Cs2NaP in P6_3/mmc, No. 194 | AM05 | maximum zone-centre vibrational frequency of the computational cell: 191.1 1/cm
NaLiCuPS4 in I-4, +1.6% biaxial strain in the (001) plane, other dimensions held | MGGAC | calculated direct band gap: 2.521 eV
K2InBiBr6 in R3, No. 146 | DFT-HSE06 | lattice parameter along the a axis: 8.087 Å | c-axis lattice parameter: 21.16 Å | density: 3.663 g/cm3 | mean NN distance: 3.000 Å | Br–neighbour distance averaged over the 4 closest atoms: 3.224 Å
NaBa2SbO in P4/mmm | DFT (LDA) (remark: doubtful: it includes the strain energy of another functional's geometry) | formation energy: -1.63 eV/atom
Ta2Ti2CN3 in P3m1 | MACE-MPA-0 (machine-learned potential) | minimum optical phonon frequency ω_min at the Γ point (imaginary modes negative): 76.80 1/cm
MgLa2 in Cmcm, No. 63, (001)-plane biaxial strain: -1% | DFT-r2SCAN | longest La bond length in the first coordination shell: 4.188 Å | strain along the (001) plane normal: 0.581 %
MnGaSn in I4mm, +1.5% biaxial strain in the (001) plane | LAK | net spin moment: 0.00 μB per atom
La2CuAgGe2 in P-6m2, No. 187 | DFT-PBEsol | compression modulus: 82 GPa
BaGa2H6 in R3m, No. 160 | PET-MAD-S 1.6+D3(BJ) (machine-learned potential) | average volume per atom: 16.0 Å³ per atom
LaAgMg5 in P4/mmm | DFT-HSE06 | calculated band gap: 0.00 eV
MgAlAsO in Pca21 | DFT-r2SCAN | CBM effective mass: 0.23 mₑ
chalcopyrite cadmium tin phosphide | HISS (remark: without LO-TO splitting) | ω_max(Γ): 370 1/cm
IrPt4 in I4/m, +1% uniaxial strain along [110] | DFT-HSE06 | calculated band gap: 0.00 eV
Rb5NaSOTe in P4mm, No. 99 | DFT-PBEsol | average volume per atom: 40.9 Å³ per atom
La6Ge2SeS3 in C2, No. 5 | DFT-r2SCAN | average volume per atom: 28.0 Å³ per atom
LuIr4Au in F-43m, No. 216 | mBEEF | formation energy: -0.22 eV/atom
VCo3S4 in P-43m, No. 215 | DFT-r2SCAN | minimum optical phonon frequency ω_min at the Γ point (imaginary modes negative): 118.4 1/cm
CsYSnCl6 in P312, No. 149, -2.25% (0001) biaxial strain, out-of-plane dimension fixed | mBEEF | strain energy Es: 6.629 meV/atom | average in-plane stress (tensile positive): -1.131 GPa
Ga2AlBN4 in R3m, No. 160 | AM05 | harmonic mean of the directional hole effective masses: 0.553 mₑ
Ag2CdGeTe2Se2 in C2, No. 5, (100)-plane biaxial strain: -0.75% | HSE12 | calculated band gap: 1.01 eV
2H-SiC in P63mc, +1.2% shear strain between [11-20] and [1-100] | DFT-PBEsol | minimum optical phonon frequency ω_min at the Γ point (imaginary modes negative): 252.4 1/cm
LaPtZnAl2 in I4mm, No. 107 | SevenNet-l3i5 (machine-learned potential) | minimum optical phonon frequency ω_min at the Γ point (imaginary modes negative): 49.03 1/cm
CoNiGe4 in R-3m, at 5 GPa | MACE-MPA-0 (machine-learned potential) | average volume per atom: 15.0 Å³ per atom
CaNi2SiAs in I4mm, No. 107 | DFT-HSE06 | formation energy: -0.70 eV/atom
zinc tantalate (ZnTa2O6) in Imm2, No. 44 | GAM (remark: without LO-TO splitting) | ω_max(Γ): 880 1/cm
Pt5Li in P4/mmm, No. 123 | PET-OMat-S (machine-learned potential) (remark: without LO-TO splitting) | ω_max(Γ): 398 1/cm
inverse Heusler Fe2CoSi in F-43m, No. 216, (001)-plane biaxial strain: +0.75% | DFT-HSE06 (remark: doubtful: the run may have ended in a false, metastable or unconverged electronic or spin state) | net spin moment: 1.63 μB per atom [expt.: unstrained Fe2CoSi (F-43m): saturation moment per atom = 1.22 μB (polycrystal, 5 K, SQUID magnetometry at 5 T)]
AgAlGeSe3S in P1, No. 1 | WC (remark: doubtful) | CBM effective mass: 0.18 mₑ
Rb2PbBrI3 in Immm, No. 71 | DFT-r2SCAN | CBM effective mass: 0.21 mₑ
Ta2V2CN3 in P3m1, No. 156 | DFT-HSE06 | N(E) within ~0.2 eV of EF: 0.287 states/eV per atom
Al5N2As2Sb in R3m, No. 160 | DFT-r2SCAN | density: 3.930 g/cm3 | mean NN distance: 2.145 Å | lattice parameter along the a axis: 3.680 Å | c-axis lattice parameter: 46.98 Å | average distance from the Al site to its first coordination shell: 2.240 Å
ordered As0.5P0.5Bi2 in Cm, No. 8 | DFT (LDA) | average volume per atom: 29.3 Å³ per atom